DFT results

[PET-OMat-S (machine-learned potential)] antifluorite Mg2C: V/N = 13.6 Å³/atom
[GGA-PBE] purple plague (AuAl2) (Fm-3m): V/N = 18.5 Å³/atom; vs experiment: volume = 18.00 Å³/atom (diffraction)
[PBE+D3(BJ)] LaAlSe3 (I-4m2): V/N = 29.3 Å³/atom
[DFT-LDA] Ba3Pb2SnO9 (Cmmm), at 10 GPa: V/N = 14.1 Å³/atom
[PET-OMAD-S (machine-learned potential)] Ba2ZrTiO6 (P4/mmm): V/N = 13.6 Å³/atom
[GGA-PBEsol] 27R-SiC (R3m), -1% biaxial strain in the (0001) plane: V/N = 10.2 Å³/atom; vs experiment: unstrained SiC (27-layer polytype, R3m): volume = 10.34 Å³/atom (diffraction)
[TPSS] SrCaTiZrO6 (F-43m): V/N = 13.0 Å³/atom
[GGA-PBE] cubic Cs3Sb (Fm-3m), -3% uniaxial strain along [110]: V/N = 50.3 Å³/atom
[PBE+U] Nd2Mn3Sb3O14 (C2/m): V/N = 12.8 Å³/atom
[GGA-PBEsol] TaMoC2 (R-3m), +2.4% biaxial strain in the (10-10) plane: V/N = 10.9 Å³/atom
[GGA-PBEsol] BiRuO3 (R3m): V/N = 12.5 Å³/atom
[PET-OMAD-S (machine-learned potential)] TeMoO6 (P4/mmm), at 1.5 GPa: V/N = 14.2 Å³/atom